Computed values

Task: estimate the r²SCAN result for CaMgSi2O6 in P-1.
Answer: theoretical minimum direct band gap 5.91 eV

Task: estimate the HSE06+D3 result for RbGeON in Pca2<sub>1</sub> (without spin polarization).
Answer: theoretical minimum direct band gap 4.57 eV and ρ 4.98 g/cc

Q: What does r²SCAN give for GaScTe<sub>3</sub> in P6<sub>3</sub>/mcm?
A: The theoretical minimum direct band gap is 0.65 eV and the theoretical fundamental gap including spin–orbit effects is 0.15 eV.

Q: What does HSE06 give for rock-salt ZnO?
A: The theoretical minimum direct band gap is 3.94 eV.
In the lab, ZnO (wurtzite, P63mc) shows a band gap of 3.2 eV.

Task: estimate the r²SCAN result for TaRhO<sub>4</sub> in I4<sub>1</sub>md.
Answer: theoretical minimum direct band gap 1.35 eV

Task: estimate the r2SCAN+rVV10 result for Sn<sub>4</sub>Ca<sub>3</sub>Se<sub>7</sub> in I4/mmm.
Answer: theoretical minimum direct band gap 0.20 eV

Q: What does HSE06 give for UO2Br2 in Cmce?
A: The theoretical minimum direct band gap is 3.43 eV.

Task: estimate the HSE06 result for La3CuGeSe7 in P63.
Answer: theoretical minimum direct band gap 2.25 eV
When it is measured, the band gap is 2.0 eV (hexagonal, approximate value).

Task: estimate the HSE06 result for Be<sub>4</sub>CaSrAs<sub>4</sub> in P-3m1.
Answer: theoretical minimum direct band gap 1.82 eV

Task: estimate the HSE06 result for ordered AgI<sub>0.5</sub>Br<sub>0.5</sub> in Fd-3m.
Answer: theoretical minimum direct band gap 1.90 eV

Task: estimate the HSE06 result for AcSBr in F-43m.
Answer: theoretical minimum direct band gap 4.23 eV

Q: What does HSE06 give for CdAs<sub>2</sub>O<sub>6</sub> in P-31m?
A: The theoretical minimum direct band gap is 4.64 eV.

Task: estimate the HSE06 result for Sr<sub>4</sub>AsCl<sub>5</sub> in Immm.
Answer: theoretical minimum direct band gap 2.49 eV

Task: estimate the HSE06 result for KP<sub>4</sub>N<sub>7</sub> in Pmn2<sub>1</sub>.
Answer: theoretical minimum direct band gap 5.66 eV

Q: What does HSE06 give for Sn<sub>2</sub>Rb<sub>2</sub>O<sub>3</sub> in I2<sub>1</sub>3?
A: The theoretical minimum direct band gap is 2.14 eV.

Q: What does HSE06 give for CuLaOSe in P4/nmm?
A: The theoretical minimum direct band gap is 2.68 eV.
In experiments on CuLaOSe (P4/nmm), the band gap is 2.8 eV (powder, diffuse reflectance absorption edge).

Task: estimate the HSE06 result for KNa5P2 in Immm.
Answer: theoretical minimum direct band gap 0.49 eV

Q: What does r²SCAN give for AuNaH<sub>2</sub> in R-3m?
A: The theoretical minimum direct band gap is 2.29 eV.

Task: estimate the HSE06 result for Ga<sub>2</sub>CaO<sub>4</sub> in P2<sub>1</sub>/m.
Answer: theoretical minimum direct band gap 5.23 eV

Q: What does r²SCAN give for BeLa<sub>2</sub>BaO<sub>5</sub> in I4/mcm?
A: The theoretical minimum direct band gap is 4.06 eV.

Q: What does r²SCAN give for ZnCu<sub>2</sub>SiO<sub>4</sub> in C2/m?
A: The theoretical minimum direct band gap is 1.87 eV.

Q: What does HSE06 give for Y<sub>2</sub>SrS<sub>4</sub> in Fd-3m?
A: The theoretical minimum direct band gap is 3.62 eV.
In the lab, Y2SrS4 (orthorhombic, Pnma) shows a band gap of 3.1 eV.

Task: estimate the HSE06+D3 result for ordered ZnTe<sub>0.5</sub>Se<sub>0.5</sub> in P-4m2.
Answer: theoretical minimum direct band gap 2.03 eV, ρ 5.65 g/cc and ΔE vs. competing phases 24 meV/atom
Measurements on ZnTe0.5Se0.5 (alloy, F-43m) find a band gap of 2.3 eV.

Q: What does HSE06 give for CuCs<sub>2</sub>HSe<sub>2</sub> in C2/m?
A: The theoretical minimum direct band gap is 2.61 eV.